First-principles data

Within DFT (PBEsol), ZnTe(110) (t_film = 13.1 Å) is found to have an EA of 3.75 eV. In experiments on ZnTe (cubic, F-43m), the electron affinity is 3.53 eV (298 K).
Within r2SCAN meta-GGA, Hg₃Zn₂SeTe₄ (Cm) is found to have an avg. distance from Zn to its 4 NNs of 2.625 Å.
In4P3Sb (P-43m) was studied in PET-MAD-S 1.6 (machine-learned potential), where its heat of formation equals -0.29 eV per atom.
Within r2SCAN+rVV10, alpha-Ga₂O₃(0001) (t_film = 6.7 Å) is found to have an EA of 3.62 eV. When Ga2O3 (C2/m) is measured, the electron affinity is 4 eV.
Within DFT (PBE), HfTiMo2Si4 (Pmm2) is found to have a N(E) within ~0.4 eV of EF of 0.582 states/eV per atom.
Within DFT (PBE), PtSn₄(001) (Ccce) (t_film = 9.8 Å) is found to have an average nearest-neighbor distance of 2.725 Å, a slab thickness between the outermost nuclei of 8.809 Å and a shortest nearest-neighbor distance of 2.684 Å.
Within DFT-LDA, ScAlN₂(110) (P4/mmm) (t_film = 10.7 Å) is found to have an average nearest-neighbor distance of 2.062 Å, a slab thickness between the outermost nuclei of 8.623 Å and a shortest nearest-neighbor distance of 1.964 Å.
TlCl(001) (Fm-3m) (t_film = 9.8 Å) was studied in DFT (PBEsol), where its valence band maximum below the vacuum level equals 5.61 eV.
A nanosheet of MgSnGe₂O₄ was studied in HSE06 hybrid DFT, where its computed band gap Eg equals 3.34 eV.
Within DFT (PBE), HfZrN₂(11-20) (P-6m2) (t_film = 4.8 Å) is found to have a specific surface energy of 2.44 J m-2.
Within DFT (PBE), Sr₂RuPbO₆ (C2/m) is found to have a ρ of 7.011 g/cm3, an average nearest-neighbor distance of 2.176 Å, a lattice parameter a of 10.63 Å, a lattice parameter b of 3.299 Å, a cell parameter along the c axis of 7.829 Å and a conventional-cell β of 90.16 deg.
The (100) surface of RbAuI3 (C2/m) (17.6 Å film) was studied in r2SCAN meta-GGA, where its computed band gap Eg equals 0.79 eV. Measurements on bulk RbAuI3 (distorted double perovskite, monoclinic, C2/m) find a band gap of 1.11 eV (powder absorption spectroscopy).